First-principles data

* K$_3$HgN$_5$O$_{11}$ (space group #62): r2SCAN+rVV10 calculated band gap 2.86 eV
* Ta$_2$ZrGe$_3$ (space group #1): r²SCAN calculated band gap 0.00 eV
* MgSnN2 (space group R-3m): r2SCAN+rVV10 calculated band gap 2.51 eV [expt.: MgSnN2 (alloy, Fm-3m): band gap 2.3 eV]
* CsBC$_2$O$_6$ (space group #122): HSE calculated band gap 7.26 eV
* SrMnWO6 (space group P-31c): r2SCAN+U calculated band gap 2.77 eV
* InAuMgSe$_2$ (space group #49): r2SCAN+rVV10 calculated band gap 0.00 eV
* OsBa$_2$C$_2$ (space group #71): r²SCAN calculated band gap 0.00 eV
* boron(III) fluoride (space group #14): r2SCAN+rVV10 calculated band gap 9.35 eV
* SnGe$_7$P$_{16}$ (space group #6): GW (G0W0@r2SCAN) calculated band gap 1.92 eV
* CdTi$_3$B$_4$ (space group #187): r²SCAN calculated band gap 0.00 eV
* Fe2Co4NiBe (space group P4/mmm): r²SCAN calculated band gap 0.00 eV
* MnGeTeO$_6$ (space group #150): HSE06+D3 calculated band gap 2.11 eV
* MgVO2 (space group I41/amd): HSE calculated band gap 2.86 eV
* CrNdAsO (space group #129): HSE (remark: 4f levels left out) calculated band gap 0.00 eV
* silicon(II) oxide (space group #63): HSE calculated band gap 0.69 eV
* ZnCsSb (space group #194): G0W0 with spin-orbit coupling calculated band gap 1.08 eV
* BaNa$_2$O$_2$ (space group #122): r²SCAN calculated band gap 2.07 eV
* Ca2YP (space group Pnma): r²SCAN calculated band gap 0.00 eV
* Mn$_2$Y$_2$O$_5$ (space group #58): HSE calculated band gap 2.76 eV
* Fe$_2$Si$_2$O$_7$ (space group #41): r2SCAN+U calculated band gap 2.78 eV
* AlCu$_5$O$_3$S (space group #2): r2SCAN+rVV10 calculated band gap 0.40 eV
* Li$_6$NI$_3$ (space group #225): HSE calculated band gap 3.56 eV
* rock-salt CaTe (space group Fm-3m): HSE calculated band gap 2.33 eV [expt.: optical gap 4.1 eV]
* AlFeTeO$_6$ (space group #113): HSE calculated band gap 3.42 eV
* ZnCuAgGeTe$_4$ (space group #82): HSE calculated band gap 0.36 eV
* ZrOSe (space group #129): HSE calculated band gap 1.99 eV
* MgSc2WTe6 (space group P-1): r²SCAN calculated band gap 0.00 eV
* Sc$_6$Si (space group #164): r²SCAN calculated band gap 0.00 eV
* BeTaB (space group #109): r²SCAN calculated band gap 0.00 eV
* IrSrO$_4$ (space group #60): HSE calculated band gap 2.02 eV
* thallium bismuth diselenide (space group #194): r2SCAN+rVV10 (remark: without spin-orbit coupling) calculated band gap 0.54 eV
* Cr$_2$CdTe$_4$ (space group #227): HSE calculated band gap 0.44 eV